Volume, by material and method

### C16H10O4S10 (P-1)
| source | value | notes |
|---|---|---|
| r2SCAN+D3(BJ)-ATM | 13.43 Å³/atom | calculated |
| PET-MAD-S 1.6+D3(BJ) (machine-learned potential) | 13.08 Å³/atom | calculated |
| HSE06+D3(BJ) | 13.21 Å³/atom | calculated |
| rVV10 | 13.22 Å³/atom | calculated |
| rev-vdW-DF2 | 13.31 Å³/atom | calculated |
| r2SCAN+D3(BJ) | 13.27 Å³/atom | calculated |
| experiment | 13.41 Å³/atom | 110 K, diffraction |

### C6H4F8N2O6 (P-1)
| source | value | notes |
|---|---|---|
| rVV10 | 10.46 Å³/atom | calculated |
| r2SCAN+rVV10 | 10.13 Å³/atom | calculated |
| r2SCAN+D3(BJ) | 10.53 Å³/atom | calculated |
| PET-OMat-S+D3(BJ) (machine-learned potential) | 11.34 Å³/atom | calculated |
| HSE06+D3(BJ) | 11.41 Å³/atom | calculated |
| HSE06+D3 | 10.78 Å³/atom | calculated |
| experiment | 11.69 Å³/atom | 293 K, diffraction |

### NdPt3 (Pm-3m)
| source | value | notes |
|---|---|---|
| PET-OMat-S (machine-learned potential) | 18.48 Å³/atom | calculated |
| MACE-MPA-0 (machine-learned potential) | 18.74 Å³/atom | calculated |
| r2SCAN meta-GGA | 18.19 Å³/atom | calculated |
| DFT-LDA | 17.31 Å³/atom | calculated |
| DFT (PBEsol) | 17.28 Å³/atom | calculated |
| experiment | 16.72 Å³/atom | diffraction |

### Li2CuW2O8 (P-1)
| source | value | notes |
|---|---|---|
| SevenNet-0 (machine-learned potential) | 11.38 Å³/atom | calculated |
| r2SCAN meta-GGA | 10.68 Å³/atom | calculated |
| r2SCAN+U | 10.69 Å³/atom | calculated |
| PET-OMat-S (machine-learned potential) | 11.36 Å³/atom | calculated |
| HSE06 hybrid DFT | 10.84 Å³/atom | calculated |
| LDA+U | 10.09 Å³/atom | calculated |
| DFT (PBE) | 11.26 Å³/atom | calculated |
| experiment | 10.64 Å³/atom | diffraction |

### KAu4In6 (P-6m2)
| source | value | notes |
|---|---|---|
| DFT-LDA | 22.07 Å³/atom | calculated |
| r2SCAN meta-GGA | 23.3 Å³/atom | calculated |
| LAK | 25.39 Å³/atom | calculated |
| DFT (PBEsol) | 22.75 Å³/atom | calculated |
| PET-OMAD-S (machine-learned potential) | 22.76 Å³/atom | calculated |
| experiment | 22.70 Å³/atom | 293 K, diffraction |

### C2H6KO10P2V2 (P-1)
| source | value | notes |
|---|---|---|
| r2SCAN+U+rVV10 | 11.2 Å³/atom | calculated |
| experiment | 11.66 Å³/atom | 293 K, diffraction |

### RbMn6As7O24 (P21/m)
| source | value | notes |
|---|---|---|
| r2SCAN+U | 13.18 Å³/atom | calculated |
| experiment | 13.27 Å³/atom | 293 K, diffraction |

### LaPdIn2 (Cmcm)
| source | value | notes |
|---|---|---|
| DFT (PBEsol) | 23.01 Å³/atom | calculated |
| DFT-LDA | 22.3 Å³/atom | calculated |
| r2SCAN meta-GGA | 23.85 Å³/atom | calculated |
| MACE-MPA-0 (machine-learned potential) | 24.22 Å³/atom | calculated |
| SOGGA | 22.74 Å³/atom | calculated |
| HSE06 hybrid DFT | 23.82 Å³/atom | calculated |
| DFT (PBE) | 24.29 Å³/atom | calculated |
| experiment | 23.24 Å³/atom | diffraction |

### C22H12N6NiS4 (P-1)
| source | value | notes |
|---|---|---|
| r2SCAN+rVV10 | 11.77 Å³/atom | calculated |
| experiment | 12.11 Å³/atom | 293 K, diffraction |

### C2H10Cr2N2O7 (C2/c)
| source | value | notes |
|---|---|---|
| r2SCAN+U+rVV10 | 8.85 Å³/atom | calculated |
| experiment | 9.43 Å³/atom | 293 K, diffraction |

### B5H9 (I4mm)
| source | value | notes |
|---|---|---|
| r2SCAN meta-GGA | 10.05 Å³/atom | calculated |
| optB88-vdW | 8.706 Å³/atom | calculated |
| r2SCAN+D4 | 9.28 Å³/atom | calculated |
| r2SCAN+D3(BJ) | 8.907 Å³/atom | calculated |
| r2SCAN+rVV10 | 9.11 Å³/atom | calculated |
| experiment | 9.85 Å³/atom | diffraction |

### K2TeS3 (P21/c)
| source | value | notes |
|---|---|---|
| r2SCAN meta-GGA | 32.23 Å³/atom | calculated |
| r2SCAN+rVV10 | 30.83 Å³/atom | calculated |
| experiment | 31.75 Å³/atom | 293 K, diffraction |

### PbHfS3 (Pnma)
| source | value | notes |
|---|---|---|
| DFT-LDA | 22.06 Å³/atom | calculated |
| HSE06+D3 | 22.38 Å³/atom | calculated |
| PET-OMAD-S+D3(BJ) (machine-learned potential) | 21.36 Å³/atom | calculated |
| DFT (PBE) | 24.84 Å³/atom | calculated |
| r2SCAN meta-GGA | 24.29 Å³/atom | calculated |
| DFT (PBEsol) | 22.44 Å³/atom | calculated |
| HSE06 hybrid DFT | 22.84 Å³/atom | calculated |
| SevenNet-l3i5 (machine-learned potential) | 24.78 Å³/atom | calculated |
| experiment | 23.40 Å³/atom | diffraction |

### LaCu3Fe4O12 (Im-3)
| source | value | notes |
|---|---|---|
| DFT (PBE) | 9.86 Å³/atom | calculated |
| r2SCAN+U | 10.23 Å³/atom | calculated |
| PBE+U | 10.57 Å³/atom | calculated |
| r2SCAN meta-GGA | 9.9 Å³/atom | calculated |
| experiment | 10.25 Å³/atom | 300 K, diffraction |

### C12H12Cu2O4S4 (P21/c)
| source | value | notes |
|---|---|---|
| r2SCAN+rVV10 | 11.47 Å³/atom | calculated |
| experiment | 11.95 Å³/atom | 100 K, diffraction |

### CaH2P4O12 (P21/c)
| source | value | notes |
|---|---|---|
| r2SCAN meta-GGA | 12.88 Å³/atom | calculated |
| experiment | 12.79 Å³/atom | diffraction |